Simulation summary

Task: estimate the DFT-PBE result for Ga2Al3N5 (I-4m2) (at 6 GPa).
Answer: lattice parameter a 3.125 Å, lattice constant c 22.02 Å, crystal density 4.484 g/cm^3, average distance from each atom to its closest neighbor 1.905 Å and average distance from the N site to its 4 nearest neighbors 1.912 Å

Q: What does DFT-PBEsol give for ordered BaCd0.5Hg0.5S2 (Pmn21)?
A: The lattice parameter a is 4.158 Å, the b-axis length is 7.308 Å, the lattice constant c is 14.01 Å, the crystal density is 5.587 g/cm^3 and the average distance from each atom to its closest neighbor is 2.645 Å.

Q: What does DFT-PBEsol give for Ca3Ru2S7 (C2/m) (at 1 GPa)?
A: The lattice parameter a is 5.914 Å, the b-axis length is 6.331 Å, the lattice constant c is 12.76 Å, the crystal density is 3.887 g/cm^3, the average distance from each atom to its closest neighbor is 2.423 Å and the d_avg (Ca site to first-shell neighbours) is 3.215 Å.

Task: estimate the DFT-r2SCAN result for TaNbP2 (Pmm2) (-0.5% biaxial strain in the (010) plane).
Answer: lattice parameter a 3.314 Å, b-axis length 3.344 Å, lattice constant c 11.37 Å, crystal density 8.855 g/cm^3, average distance from each atom to its closest neighbor 2.525 Å and shortest center-to-vertex distance in the Nb coordination polyhedron 2.527 Å

Task: estimate the DFT-PBE result for BaO6RuSrTi (P4mm).
Answer: lattice parameter a 3.972 Å, lattice constant c 8.044 Å, crystal density 6.149 g/cm^3, average distance from each atom to its closest neighbor 2.137 Å, shortest center-to-vertex distance in the O coordination polyhedron 1.914 Å and maximum distance from O to its first-shell neighbors 2.059 Å

Q: What does PBE+U give for Na2O3V (Pnma)?
A: The lattice parameter a is 5.380 Å, the b-axis length is 9.365 Å and the lattice constant c is 6.123 Å.

Q: What does DFT-PBEsol give for K3TaNb2O9 (Cmmm) (-1% uniaxial strain along [010])?
A: The lattice parameter a is 5.664 Å, the b-axis length is 16.75 Å, the lattice constant c is 3.992 Å, the crystal density is 5.509 g/cm^3, the average distance from each atom to its closest neighbor is 2.149 Å and the shortest center-to-vertex distance in the Nb coordination polyhedron is 1.986 Å.

Q: What does DFT-PBEsol give for LiPb (Amm2)?
A: The lattice parameter a is 4.684 Å, the b-axis length is 3.401 Å, the lattice constant c is 5.748 Å, the crystal density is 7.767 g/cm^3 and the average distance from each atom to its closest neighbor is 3.040 Å.

Task: estimate the DFT-PBEsol result for PtRuS4 (Cmmm).
Answer: lattice parameter a 7.506 Å, b-axis length 7.556 Å, lattice constant c 3.711 Å, crystal density 6.697 g/cm^3 and average distance from each atom to its closest neighbor 2.318 Å

Task: estimate the DFT-PBE result for AuCoCu (P3m1) (at 2.5 GPa).
Answer: lattice parameter a 2.726 Å, lattice constant c 12.85 Å, crystal density 12.84 g/cm^3, average distance from each atom to its closest neighbor 2.576 Å, shortest center-to-vertex distance in the Cu coordination polyhedron 2.501 Å and maximum distance from Cu to its first-shell neighbors 2.747 Å

Q: What does DFT-PBEsol give for CuNiSeTe (R3m) (at 12 GPa)?
A: The lattice parameter a is 3.555 Å, the lattice constant c is 17.07 Å, the crystal density is 8.768 g/cm^3 and the average distance from each atom to its closest neighbor is 2.441 Å.

Q: What does DFT-PBE give for Ba2BiO6Ta (P4/mmm)?
A: The lattice parameter a is 4.323 Å, the lattice constant c is 8.705 Å, the crystal density is 7.765 g/cm^3 and the average distance from each atom to its closest neighbor is 2.269 Å.

Task: estimate the DFT-PBE result for wolframite-type O4WZn (under biaxial strain of +0.5% in the (001) plane).
Answer: lattice parameter a 4.762 Å, b-axis length 5.848 Å, lattice constant c 4.959 Å, crystal density 7.534 g/cm^3, average distance from each atom to its closest neighbor 1.894 Å and shortest center-to-vertex distance in the W coordination polyhedron 1.814 Å
Measurements on O4WZn (P2/c) find a = 4.698, b = 5.722, c = 4.928 Å (powder XRD, on the paper's own axes). Measurements on unstrained O4WZn (sanmartinite (wolframite type), P2/c) find a density of 7.872 g/cm³ (298 K, X-ray density, X-ray diffraction).

Q: What does DFT-PBE give for MnCoAlSi (F-43m)?
A: The lattice parameter a is 5.638 Å, the crystal density is 6.262 g/cm^3, the average distance from each atom to its closest neighbor is 2.441 Å, the shortest center-to-vertex distance in the Al coordination polyhedron is 2.441 Å and the maximum distance from Al to its first-shell neighbors is 2.441 Å.

Task: estimate the DFT-r2SCAN result for ordered ZnS0.25Se0.5Te0.25 (P3m1) (under biaxial strain of +1.6% in the (0001) plane).
Answer: lattice parameter a 4.097 Å, lattice constant c 13.14 Å, crystal density 5.036 g/cm^3, average distance from each atom to its closest neighbor 2.447 Å, shortest center-to-vertex distance in the Se coordination polyhedron 2.463 Å and maximum distance from Se to its first-shell neighbors 2.490 Å

Task: estimate the DFT-r2SCAN result for brannerite-type ZnV2O6 (C2/m) (-1.6% biaxial strain in the (001) plane).
Answer: lattice parameter a 9.106 Å, b-axis length 3.441 Å, lattice constant c 6.701 Å, crystal density 4.451 g/cm^3, average distance from each atom to its closest neighbor 1.742 Å and shortest center-to-vertex distance in the Zn coordination polyhedron 1.973 Å
As measured, ZnV2O6 (C2/m) has a = 9.245, b = 3.528, c = 6.573 Å (powder XRD, on the paper's own axes). As measured, unstrained ZnV2O6 (C2) has a density of 4350 kg/m³.

Q: What does PBE+U give for Mn11ZnO16 (C2)?
A: The lattice parameter a is 9.554 Å, the b-axis length is 8.228 Å, the lattice constant c is 8.318 Å and the angle between the a and c axes of the conventional cell is 90.10 degrees.

Q: What does DFT-PBEsol give for ordered Cd0.5Zn0.5Se (P-4m2)?
A: The lattice parameter a is 4.120 Å, the lattice constant c is 5.913 Å, the crystal density is 5.554 g/cm^3, the average distance from each atom to its closest neighbor is 2.498 Å and the shortest Cd nearest-neighbor distance is 2.618 Å.

Q: What does DFT-PBEsol give for C7Hf5Zr2 (I4/mmm) (under biaxial strain of -3% in the (001) plane)?
A: The lattice parameter a is 3.172 Å, the lattice constant c is 32.75 Å, the crystal density is 11.68 g/cm^3, the average distance from each atom to its closest neighbor is 2.243 Å, the shortest center-to-vertex distance in the C coordination polyhedron is 2.243 Å and the maximum distance from C to its first-shell neighbors is 2.354 Å.

Q: What does DFT-PBEsol give for wurtzite MgO (P63mc) (+2.4% [0001] uniaxial strain)?
A: The lattice parameter a is 3.278 Å, the lattice constant c is 5.143 Å, the crystal density is 2.797 g/cm^3, the average distance from each atom to its closest neighbor is 1.978 Å, the shortest center-to-vertex distance in the Mg coordination polyhedron is 1.978 Å and the maximum distance from Mg to its first-shell neighbors is 1.997 Å.
Experimentally, unstrained MgO (periclase, Fm-3m) has a density of 3.584 g/cm³ (single crystal, 298 K).

Task: estimate the DFT-PBE result for CIn2O (P4/mmm) (under biaxial strain of -1% in the (001) plane).
Answer: lattice parameter a 3.405 Å, lattice constant c 4.684 Å, crystal density 7.879 g/cm^3, average distance from each atom to its closest neighbor 2.342 Å, shortest center-to-vertex distance in the C coordination polyhedron 2.342 Å and maximum distance from C to its first-shell neighbors 2.407 Å

Task: estimate the DFT-PBEsol result for Mo2N5Zr3 (R-3m) (at 4 GPa).
Answer: lattice parameter a 3.154 Å, lattice constant c 37.70 Å, crystal density 8.215 g/cm^3, average distance from each atom to its closest neighbor 2.203 Å, shortest center-to-vertex distance in the Mo coordination polyhedron 2.181 Å and maximum distance from Mo to its first-shell neighbors 2.185 Å

Q: What does DFT-PBEsol give for ordered Ta0.5Nb0.5N (P-6) (under biaxial strain of -1.6% in the (0001) plane)?
A: The lattice parameter a is 5.107 Å, the lattice constant c is 5.838 Å, the crystal density is 11.40 g/cm^3, the average distance from each atom to its closest neighbor is 2.056 Å, the shortest center-to-vertex distance in the Ta coordination polyhedron is 2.012 Å and the maximum distance from Ta to its first-shell neighbors is 2.138 Å.

Task: estimate the DFT-PBE result for BaNi9P5 (P63/mmc).
Answer: lattice parameter a 6.511 Å and lattice constant c 10.88 Å
Experiment gives it a = 6.536, c = 10.854 Å.